Calculated properties

At the MACE-MPA-0 (machine-learned potential) level, magnesium metastannate (MgSnO₃) (R3̄, #148) (R3̄ site ordering, fraction of unlike pairs = 62%) shows a volume of 12.0 Å³/atom.
At the GFN1-xTB (tight binding) level, MoSSe (P6₃mc, #186) (ε_[11̄00] = -0.8%, uniaxial) (remark: doubtful: it relaxed to a cell whose proportions differ from the given one's by over 8%) shows a volume of 18.8 Å³/atom.
According to PET-OMat-S (machine-learned potential), Sr3CuFe2O6 (P4/mmm) has a volume of 14.1 Å³/atom.
According to PBEsol, FeGeLa (P6̄2m, #189) has a volume of 20.7 Å³/atom.
At the PET-MAD-S 1.6 (machine-learned potential) level, CMoSiW (P3m1, #156) shows a volume of 12.5 Å³/atom.
According to PBEsol, SiSe2 (Pa-3) has a volume of 19.1 Å³/atom. In experiments on SiSe2 (Ibam), the volume is 28.28 Å³/atom (diffraction).
At the r²SCAN level, Be3Mn (Pm-3m) shows a volume of 8.6 Å³/atom.
According to PBEsol, CdPbSSe (R3m, #160) (+1.6% isotropic strain within the (0001) plane) has a volume of 24.1 Å³/atom.